Computed values

According to PBEsol, the (0001) surface of Co3Ir (P63/mmc) (8.2 Å film) (remark: doubtful: it includes the strain energy of another functional's geometry) has an E_surf of 2.6 J/m².
According to LDA, Va_Ni⁰ in Ge2LaNi2 (I4/mmm) (25-atom supercell) (remark: doubtful: the average over energy may be far from the value at the Fermi level itself, and can even change the other way) has an average DOS within approximately ±0.4 eV of the Fermi level of 0.731 states/eV per atom.
According to r2SCAN, the FeB-type manganese monoboride (001) surface (Pnma) (film 4.1 angstroms in thickness) has an average DOS within approximately ±0.2 eV of the Fermi level of 0.573 states/eV per atom, a spin polarization near E_F of -47.48 % and a largest local spin magnetic moment μ_spin of 3.455 μ_B.
At the PBEsol level, Br6MgPb2 (P-31m) shows a static dielectric constant ε_0 of 16.
At the PBE level, Mn_Ru in GeRuS (Pmn21) (25% Mn substitution) shows a total spin moment per cell of 1 μ_B and a largest local spin magnetic moment μ_spin of 1.284 μ_B.
According to B3LYP, Al6As3PSb2 (Cm) has a calculated energy gap of 2.4 eV.
At the HSE06 level, Cd_Mg in ordered Mg0.25Zn0.75O (P3m1) (1 in every 4 substituted) shows a calculated largest energy gap near the Fermi level of 2.712 eV and a calculated occupied-unoccupied gap of 2.712 eV. Experiment gives Mg0.25Zn0.75O (alloy, wurtzite, P63mc) a band gap of 3.8 eV (film, 300 K, optical absorption).
At the r2SCAN level, the CHfN2Zr2 (10-10) surface (P-3m1) (film 5.6 angstroms in thickness) shows a vacuum work function of 3.6 eV.